Computed values

the (01-11) Mn8Ti3Zr surface in P3m1, no. 156 (no spin) was studied in DFT (PBEsol), where its surface energy equals 3.25 J/m2.

Within r2SCAN meta-GGA, Cr4CH3 in Pm-3m, no. 221 is found to have a theoretical band gap of 0.00 eV.

rock-salt LaSe in Fm-3m, no. 225 was studied in r2SCAN meta-GGA, where its volume equals 28.5 Å³/atom. Experimentally, it has a volume of 27.82 Å³/atom (diffraction).

Within r2SCAN+U, CuMgFeO3 in P21/c is found to have a largest atomic moment of 3.84 μB, a magnetisation of 0.00 T and a lead of parallel spins over the best other order of -66 meV per magnetic atom.

SrLaCrRuO6 in P2/c was studied in r2SCAN meta-GGA, where its volume equals 11.9 Å³/atom.

Within r2SCAN+DMFT at 600 K with a fixed double counting, paramagnetic, AlMn2TaC2 in P63/mmc, no. 194 (double counting: fixed, bands: r2scan, kelvin: 600) is found to have a paramagnet's gap by DMFT of 0.0 eV, a paramagnet's largest lasting local moment along one axis by DMFT of 0.95 μB and a largest instantaneous local moment along one axis by DMFT of 2.12 μB.

Within r2SCAN meta-GGA, Al6Mn5WSi6 in P4mm, no. 99 is found to have a shear modulus of 149 GPa and a Young's modulus of 353 GPa.

Within r2SCAN+rVV10, CuGaGe2P4 in I-4 (no spin) is found to have a volume of 19.2 Å³/atom.

Within r2SCAN meta-GGA, Sc2CaSrO5 in P21/m, no. 11 is found to have a theoretical least direct gap of 3.09 eV.

Within HSE06 hybrid DFT, Ra2BaIrO6 in C2/m is found to have a theoretical band gap of 1.96 eV.

Within r2SCAN meta-GGA, BaMg3Cd2Bi4 in P-3m1 is found to have a bulk modulus of 38 GPa.

Within r2SCAN meta-GGA, the (0001) Ba3As2O8 surface in R-3m, no. 166 is found to have an ionization energy of 4.88 eV.